## PtGa in P2₁3
r2SCAN results
mean atomic volume: 15 Å3/atom

## Cs₂AgSnBr₆ in Fm-3m
r2SCAN+rVV10 results
mean atomic volume: 34 Å3/atom

## Mn₂PtAl₂ in C2/m
r2SCAN+rVV10 results
mean atomic volume: 14 Å3/atom

## Ti4Ta7C7F2 in P3m1
r2SCAN+rVV10 results
mean atomic volume: 12 Å3/atom

## LiGeBO₄ in I-4
HSE06 results
mean atomic volume: 10 Å3/atom
experiment: volume = 9.99 Å³/atom (diffraction)

## HgCl in I4/mmm
r2SCAN+D3 results
mean atomic volume: 27 Å3/atom
experiment: volume = 27.35 Å³/atom (diffraction)

## LiZnF₃ in Cm
PBEsol results
mean atomic volume: 11 Å3/atom

## LaYO₃ in R-3
r2SCAN results
mean atomic volume: 16 Å3/atom

## CuCdO2 in I4/mcm
r2SCAN results
mean atomic volume: 12 Å3/atom

## TaMn in Pm-3m
PBE results
mean atomic volume: 14 Å3/atom

## Ni2CoAlS4 in Cm
r2SCAN results
mean atomic volume: 18 Å3/atom

## chalcopyrite CuGaTe2 in I-42d
HSEsol results
mean atomic volume: 27 Å3/atom

## cubic KCrF₃
r2SCAN results
mean atomic volume: 14 Å3/atom
experiment: KCrF3 (I4/mcm): volume = 14.69 Å³/atom (diffraction)

## TbFeO₃ in Pnma
r2SCAN+U results
mean atomic volume: 11 Å3/atom
experiment: volume = 11.39 Å³/atom (diffraction)

## BiCdO₂I in Amm2
r2SCAN+rVV10 results
mean atomic volume: 21 Å3/atom

## K₂PdCl₄ in P4/mmm
PBE results
mean atomic volume: 31 Å3/atom
experiment: volume = 28.77 Å³/atom (diffraction)

## Ag2MnCl4 in P-42m
r2SCAN+U+rVV10 results
mean atomic volume: 26 Å3/atom

## chalcopyrite AgInSe₂ in I-42d
PBE results
mean atomic volume: 29 Å3/atom
experiment: volume = 27.00 Å³/atom (diffraction)

## Ag₂PS₃ in P-1
r2SCAN+D4 results
mean atomic volume: 21 Å3/atom
experiment: Ag2PS3 (P212121): volume = 20.21 Å³/atom (diffraction)

## BaZn₂BiSb in Pnma
r2SCAN+D3 results
mean atomic volume: 28 Å3/atom

## Mn₃Ga₄Si₃N₁₀ in P1
r2SCAN results
mean atomic volume: 11 Å3/atom

## YbI₂ in P6₃mc
r2SCAN+rVV10 results
mean atomic volume: 39 Å3/atom

## CrVO₃ in P2/c
r2SCAN+U results
mean atomic volume: 10 Å3/atom

## LaWRu4Ge3 in I4mm
r2SCAN results
mean atomic volume: 17 Å3/atom